Simulation summary

| formula | symmetry | case | lab value | theory | remark | result |
|---|---|---|---|---|---|---|
| monoclinic Cd1 Cl2 S1 Sr1 | P2/m, no. 10 | - | - | TASK | doubtful | directionally averaged hole effective mass (harmonic mean) 0.868 m_0 |
| VNi5Cu2 | I4/mmm | +1.2% biaxial strain in the (001) plane | - | r²SCAN | - | electronic density of states near the Fermi level (within about 0.2 eV) 0.634 states/eV per atom; strain-induced change in total energy 1.741 meV/atom; average in-plane normal stress (+ tensile, − compressive) 2.197 GPa |
| tetragonal ordered Si0.5Ge0.5 | P-4m2, no. 115 | +1.5% biaxial strain in the (100) plane, other dimensions held | - | PET-OMat-S (machine-learned potential) | - | strain-induced change in total energy 5.366 meV/atom; average in-plane normal stress (+ tensile, − compressive) 2.553 GPa |
| orthorhombic O4 Ta1 Y1 | Cmc21, no. 36 | +3% uniaxial strain along [001], other dimensions held | unstrained O4 Ta1 Y1 (C2/c): band gap 5.0 eV (transmittance) | HSE06 | - | calculated lowest direct bandgap 5.294 eV |
| Cd2SiTe4 | I-42m | on the lattice of Hg2SiTe4 | - | DD-r²SCANH | - | calculated lowest direct bandgap 2.497 eV |
| triclinic C20H13Br2As | P-1, no. 2 | - | - | rVV10 | - | atomic volume 11.5 Å3/atom |
| monoclinic Hg3 Pb3 S2 Se4 | Cm, no. 8 | - | - | r²SCAN | - | electron effective mass 0.32 m_0 |
| cubic Fe3 Se4 | Fd-3m, no. 227 | - | Fe3 Se4 (C2/m): formation enthalpy -235 kJ/mol (give or take 0.044, at 298 K) | optPBE-vdW | not the ground state; doubtful | formation energy per atom -0.17 eV per atom |
| trigonal Al1 As1 S1 Si1 | P3m1, no. 156 | +1% biaxial strain in the (0001) plane, other dimensions held | - | RS-DDH | - | strong-absorption edge at α = 10 × 10⁴ cm⁻¹ 3.192 eV; reflectivity R(λ = 589 nm) 23.92 %; n(589 nm) 2.914; optical extinction coefficient at a wavelength of 589 nm 0.000; n(193 nm) 2.262; optical extinction coefficient at a wavelength of 193 nm 1.944 |
| monoclinic Al1 Fe5 | C2/m, no. 12 | spins ferromagnetic | - | HSE06 | - | electronic density of states near the Fermi level (within about 0.2 eV) 0.406 states/eV per atom; spin polarization near the Fermi level -44.39 %; largest local magnetic moment (spin contribution) 2.845 Bohr magnetons |
| AgCuBrI | P3m1 | - | - | PET-OMat-S (machine-learned potential) | - | c44 7.56 GPa; isotropic Poisson ratio (VRH) 0.379; speed of sound (longitudinal, polycrystalline) 2.943 km s⁻¹; polycrystalline transverse sound velocity 1.299 km s⁻¹; elastic Debye temperature θ_D 141.6 K |
| rhombohedral Ni1 O3 Ti1 | R32, no. 155 | R32 order with 88% unlike pairs | Ni1 O3 Ti1 (R-3): saturation moment per atom 0.446 μB (in a saturating field, 1.5 K, pulsed-field magnetisation) | PBEsol+U | not the ground state | net magnetic moment μ 0.40 μB/atom |
| Nb4Ga2BC | P-31m | - | - | PET-OMAD-S (machine-learned potential) | - | formation energy per atom -0.56 eV per atom |
| monoclinic Nb2 O12 Y5 | C2/m, no. 12 | -1% biaxial strain in the (001) plane | - | r²SCAN | - | maximum first-shell bond length around yttrium 2.462 Å; out-of-plane strain ε_⊥ for the (001) orientation 0.832 % |
| monoclinic Ni7 Sn3 | C2/m, no. 12 | - | - | PBEsol | - | lattice parameter along the a axis 13.61 Å; lattice constant b 3.763 Å; unit cell dimension c 5.245 Å; crystal density 9.764 g cm⁻³; average nearest-neighbor distance ⟨d_NN⟩ 2.557 Å; lattice angle β of the conventional cell 103.9 ° |
| monoclinic Cu1 Pd4 Se1 | C2/m, no. 12 | - | - | HSE06 | - | electronic density of states near the Fermi level (within about 0.2 eV) 0.380 states/eV per atom |
| CuSiBiS | R3m | - | - | LAK | - | strong-absorption edge at α = 10 × 10⁴ cm⁻¹ 1.653 eV; reflectivity R(λ = 589 nm) 36.30 %; n(589 nm) 3.718; optical extinction coefficient at a wavelength of 589 nm 1.043; n(193 nm) 1.821; optical extinction coefficient at a wavelength of 193 nm 2.035 |
| tetragonal Co1 Cu1 In1 | I4mm, no. 107 | at 8 GPa | - | PBEsol | - | electronic density of states near the Fermi level (within about 0.2 eV) 0.619 states/eV per atom; Fermi-surface average of v_F 3.145 10⁵ m/s |
| tetragonal Nb1 Se1 Si1 | P4/nmm, no. 129 | - | - | rev-vdW-DF2 | - | formation energy per atom -0.68 eV per atom |
| tetragonal Mo1 Si2 Zr2 | P4/mbm, no. 127 | - | - | r²SCAN | - | electronic density of states near the Fermi level (within about 0.2 eV) 0.341 states/eV per atom |
| tetragonal Ag1 F1 Pb1 Te1 | P4/nmm, no. 129 | - | - | RS-DDH | - | calculated energy gap 1.28 eV |
| In2Ga2PAs3 | Cmm2 | P1 order with 67% unlike pairs | - | HSE03 | - | calculated energy gap 0.73 eV |
| orthorhombic Ge6 Ta2 Ti1 | C222, no. 21 | +2.4% uniaxial strain along [001], other dimensions held | - | r²SCAN | - | electronic density of states near the Fermi level (within about 0.2 eV) 0.268 states/eV per atom; uniaxial stress (tension positive) 8.504 GPa |
| Ga6AsP5 | C222 | +1.6% uniaxial strain along [010], other dimensions held | - | r²SCAN | - | calculated lowest direct bandgap 1.785 eV |
| orthorhombic Cu1 Mo1 O4 | Cmcm, no. 63 | - | - | HLE16 | - | largest local magnetic moment (spin contribution) 0.496 Bohr magnetons |
| LaZnSi2 | P21/m | - | - | r²SCAN | - | shortest Zn–neighbor distance in the first coordination shell 2.420 Å; maximum first-shell bond length around zinc 2.532 Å |
| orthorhombic Cu5 Hg1 | Cmmm, no. 65 | - | - | r²SCAN | - | formation energy per atom 0.09 eV per atom |
| trigonal Mg1 Mo2 N4 Zn1 | P-3m1, no. 164 | -3.6% uniaxial strain along [0001], other dimensions held | - | r²SCAN | - | average nearest-neighbor distance ⟨d_NN⟩ 2.115 Å; shortest Mo–neighbor distance in the first coordination shell 2.103 Å; maximum first-shell bond length around molybdenum 2.113 Å |
| ScPtCuTl | F-43m | - | - | PET-OMat-S (machine-learned potential) | without LO-TO splitting | top zone-centre optical mode 186 1/cm |
| hexagonal Cr1 Mo1 N4 V2 | P-6m2, no. 187 | - | - | HSE06 | - | formation energy per atom -0.64 eV per atom |
| cubic Nb1 Ni1 | Pm-3m, no. 221 | - | - | LDA | - | electronic density of states near the Fermi level (within about 0.2 eV) 1.373 states/eV per atom; Fermi-surface average of v_F 3.583 10⁵ m/s |
| Al6Se5S | P3m1 | - | - | revPBE0 | - | calculated lowest direct bandgap 3.913 eV |